Computed values

compound; symmetry; case; method; remark; result; measured
hcp Hf; P6_3/mmc; (10-10) in-plane biaxial strain of -1%; PET-MAD-S 1.6 (machine-learned potential); -; lowest q = 0 optical phonon frequency ν_opt (minus sign if imaginary) 77.79 1/cm; -
NaIrS2; R-3m; -; LDA; -; harmonic mean of the directional hole effective masses 0.881 m_0; -
Be4Se3O; P-43m; under uniaxial strain of -2% in the [110] direction; SOGGA11-X; -; calculated Eg^dir 4.361 eV; -
In3GaS3Se3; R3; (0001) in-plane biaxial strain of -1%; HSE12; -; "calculated Eg^dir 0.752 eV; E_strain 2.352 meV per atom; mean in-plane stress (negative in compression) -1.668 GPa"; -
Ag2Ga2S3Te; C2; (010) in-plane biaxial strain of +0.75%; OFR2; -; calculated Eg^dir 0.984 eV; -
ScTiRh; P4/nmm; -; PBEsol+SOC; -; density of states within about 0.2 eV of the Fermi energy 0.920 states/eV per atom; -
SrSi2; R-3m; -; r2SCAN; -; "ab-plane electron-phonon resistivity at 300 K 31.71 μΩ cm; c-axis resistivity due to electron-phonon scattering at 300 K 33.84 μΩ cm; electron-phonon coupling strength λ 0.221; electronic MFP λe (T = 300 K) 17.56 nm"; -
Zr4PdPtSi4; C2/m; -; PET-OMat-S (machine-learned potential); -; average volume per atom 17 Å³ per atom; -
Zr2Pt2Se7Te; P3m1; +1% uniaxial strain along [1-100]; rVV10; without LO-TO splitting; highest-frequency Γ mode without LO–TO splitting 239 1/cm; -
Sr2CuAgF8; Fmmm; -; LDA; doubtful: it includes the strain energy of another functional's geometry; formation energy per atom -2.9 eV atom⁻¹; -
AgBS2; C2/c; (001) in-plane biaxial strain of -1%; r2SCAN+D3(BJ); doubtful: it relaxed to a cell whose proportions differ from the given one's by over 8%; "E_strain 1.124 meV per atom; mean in-plane stress (negative in compression) -0.987 GPa"; -
InNbO4; P2/c; [100], [010] shear strain component = +4.5%; HSE06; -; calculated band gap 4.9 eV; -
beta-HgS; F-43m; +1% biaxial strain in the (001) plane; r2SCAN; without LO-TO splitting; highest-frequency Γ mode without LO–TO splitting 159 1/cm; HgS (F-43m): highest zone-centre phonon = 177 cm⁻¹ (film, optical spectra)
LuCuO2; R-3m; +2% (10-10) biaxial strain, out-of-plane dimension fixed; MS0; -; "E_strain 10.29 meV per atom; mean in-plane stress (negative in compression) 6.845 GPa"; -
ZrRhPdAu; Pmmm; -1.6% uniaxial strain along [010]; PET-MAD-S 1.6 (machine-learned potential); -; lowest q = 0 optical phonon frequency ν_opt (minus sign if imaginary) 107.5 1/cm; -
Cs2BiOF5; I4mm; -; TASK; -; calculated Eg^dir 3.042 eV; -
ordered Hf0.75Ti0.25P; P3m1; at 5 GPa; PBEsol; -; calculated band gap 0.0 eV; -
MgHg2Zn3S6; P3m1; at 0.5 GPa; r2SCAN; without LO-TO splitting; highest-frequency Γ mode without LO–TO splitting 392 1/cm; -
YTiF6; Fm-3m; -; PET-OMat-S (machine-learned potential); without LO-TO splitting; highest-frequency Γ mode without LO–TO splitting 613 1/cm; -
V3In; Cmmm; -; SevenNet-l3i5 (machine-learned potential); -; average volume per atom 16 Å³ per atom; -
InAl4PAs4; R3m; under uniaxial strain of -0.75% in the [0001] direction; HISS; -; calculated band gap 1.8 eV; -
famatinite Cu3SbS4; I-42m; +2% [100] uniaxial strain, lateral dimensions fixed; HSE06; doubtful; calculated Eg^dir 0.786 eV; unstrained Cu3SbS4 (famatinite, I-42m): band gap = 0.74 eV (298 K)
Te2Se; R3m; -2% biaxial strain in the (0001) plane; LDA; -; "E_strain 5.518 meV per atom; mean in-plane stress (negative in compression) -1.561 GPa"; -
CrB-type YGe; -; -3.6% [100] uniaxial strain, lateral dimensions fixed; PBEsol; -; calculated band gap 0.0 eV; unstrained YGe (Cmcm): band gap = 0 eV (metallic, no gap)